{"formula": "Ge3Y", "sg": "Cmcm", "case": "(1 3 1) surface plane", "xc": "r2SCAN", "surface energy [J/m2]": 0.9}
{"formula": "β-lithium gallate", "xc": "Boltzmann equation in r2SCAN", "share of the lattice thermal conductivity that is tunnelling between modes at 300 K by the Boltzmann equation in r2SCAN [%]": 0.96, "ratio of the best direction's lattice thermal conductivity to the worst's at 300 K by the Boltzmann equation in r2SCAN": 1.16, "lattice thermal conductivity in its worst direction at 300 K by the Boltzmann equation in r2SCAN [W/(m K)]": 20.05, "mean width of the phonons, as a share of their frequency, at 300 K by the Boltzmann equation in r2SCAN [%]": 0.93, "mean lattice thermal conductivity in r2SCAN at 300 K [W/(m K)]": 21.7, "experiment": "thermal conductivity 17 W/(m K) (single crystal, 295 K, 3-omega)"}
{"formula": "CsS4Sb2", "sg": "P-1", "xc": "HSE06", "remark": "relaxed again to an a axis 12% longer than its try's", "highest vibration at Γ, without the longitudinal shift, in HSE06 [cm⁻¹]": 500, "scattering efficiency of the strongest Raman line between 150 and 450 cm⁻¹ in HSE06 [10⁻⁹ per cm and steradian]": 1064.8, "scattering efficiency of all the Raman lines between 150 and 450 cm⁻¹, longitudinal ones aside, in HSE06 [10⁻⁹ per cm and steradian]": 2704.9, "share of the strongest Raman line between 150 and 450 cm⁻¹ in the spectrum's area, in HSE06 [%]": 18, "strongest Raman line between 150 and 450 cm⁻¹ in HSE06 [cm⁻¹]": 342}
{"formula": "Y3ScO6", "sg": "R3", "case": "temperature: 600, bands: hse06, carriers: holes, doping: 19", "xc": "perturbation theory (r2SCAN)", "electronic permittivity, as AMSET was given it": 4.0}